{"formula": "IrGe", "sg": "Pnma, orthorhombic", "case": "+1% biaxial strain in the (001) plane", "xc": "DFT (r2SCAN)", "lattice constant a [Å]": 5.626, "lattice constant b [Å]": 3.631, "lattice constant c [Å]": 6.200, "density [g/cm³]": 13.89, "mean distance to the nearest neighbour [Å]": 2.484, "shortest distance from Ir to its first shell of neighbours [Å]": 2.484, "lab value": "IrGe (orthorhombic MnP-type, Pnma): a = 5.605, b = 3.484, c = 6.296 Å (Pnma setting, single crystal X-ray diffraction, on the paper's own axes)"}
{"formula": "Li₁₂CrMoN₈", "sg": "P4̄m2, tetragonal", "xc": "PET-OMat-S (machine-learned potential)", "bulk modulus [GPa]": 83}
{"formula": "KYSi₂O₆", "sg": "P4/mmm, tetragonal", "case": "at 4 GPa", "xc": "PET-OMat-S (machine-learned potential)", "elastic constant C44 [GPa]": 212.3}
{"formula": "TiNiSi4", "sg": "R-3m", "case": "-4.5% uniaxial strain along [1-100]", "xc": "SevenNet-0 (machine-learned potential)", "energy relative to the unstrained cell [meV/atom]": 6.371, "uniaxial stress, positive in tension [GPa]": -2.957}
{"formula": "KAlO2", "sg": "Fd-3m", "xc": "DFT-PBE", "volume [Å³ per atom]": 16.5, "lab value": "KAlO2 (Pbca): volume 14.35 Å³/atom (300 K, diffraction)"}
{"formula": "GaBAs₂", "sg": "P4̄m2, tetragonal", "xc": "DFT (r2SCAN)", "mean electron effective mass [electron masses]": 0.25}
{"formula": "V2H", "sg": "C2/m", "xc": "DFT-PBE", "lattice constant a [Å]": 4.436, "lattice constant b [Å]": 2.953, "lattice constant c [Å]": 4.454, "density [g/cm³]": 5.903, "mean distance to the nearest neighbour [Å]": 1.793, "β of the conventional cell [°]": 97.16, "lab value": "a = 4.457, b = 3.002, c = 4.476 Å (powder, 300 K, on the paper's own axes)"}
{"formula": "Ti₃VO₈", "sg": "Cm, monoclinic", "case": "+1% biaxial strain in the (001) plane", "xc": "DFT-PBE", "longest distance from Ti to its first shell of neighbours [Å]": 2.166, "strain normal to the (001) plane [%]": -0.850}
{"formula": "La₂MnAlO₆", "sg": "P4/mmm, tetragonal", "xc": "MACE-MPA-0 (machine-learned potential)", "bulk modulus [GPa]": 174}
{"formula": "Na3As-type Rb₃Sb", "xc": "PET-OMat-S (machine-learned potential)", "volume [Å³ per atom]": 51.1}
{"formula": "Au₃Si", "sg": "Fm3̄m, cubic", "xc": "DFT-PBEsol", "density of states within about 0.2 eV of the Fermi level [states/eV per atom]": 0.183, "mean Fermi velocity [10⁵ m/s]": 11.56}
{"formula": "InGaNAs", "sg": "P3m1, trigonal", "xc": "r²SCAN+rVV10", "density of states within about 0.2 eV of the Fermi level [states/eV per atom]": 0.234}
{"formula": "ordered BiSbSe₁.₅Te₁.₅", "sg": "Cm, monoclinic", "xc": "PBE+D3(BJ)", "shortest distance from Bi to its first shell of neighbours [Å]": 2.861, "longest distance from Bi to its first shell of neighbours [Å]": 3.249}
{"formula": "Be₃MgO₄", "sg": "I4̄2m, tetragonal", "case": "-0.5% biaxial strain in the (100) plane", "xc": "PBE+D3(BJ)", "energy relative to the unstrained cell [meV/atom]": 0.343, "mean in-plane stress, positive in tension [GPa]": -1.385}
{"formula": "ordered Sn₀.₅Ge₀.₅", "sg": "R3̄m, rhombohedral", "xc": "rev-vdW-DF2", "bulk modulus [GPa]": 40}
{"formula": "ordered LiTa₀.₅Nb₀.₅O₃", "sg": "R3̄, rhombohedral", "case": "+2% biaxial strain in the (0001) plane", "xc": "DFT-PBEsol", "strain normal to the (0001) plane [%]": -1.413}